Calculated properties

orthorhombic beryllium silicon nitride, -1.5% (010) biaxial strain, out-of-plane dimension fixed by PBEsol => computed smallest direct gap 5.102 eV
Ga2Al2PSb3 (C2, #5), with the lattice vectors of Ga2Al2AsSb3 by MACE-MPA-0 (machine-learned potential) => bulk modulus 46 GPa
H8TiN2F6 (P-3m1, #164) by PET-OMat-S+D3(BJ) (machine-learned potential) => volume 8.4 Å³ per atom [measured: volume 8.39 Å³/atom (diffraction)]
Hf2RePt (P4/mmm, #123) by PBEsol (remark: doubtful: differences from other cells or methods may come from unequal k-meshes, smearings or other settings) => elastic constant C44 83.85 GPa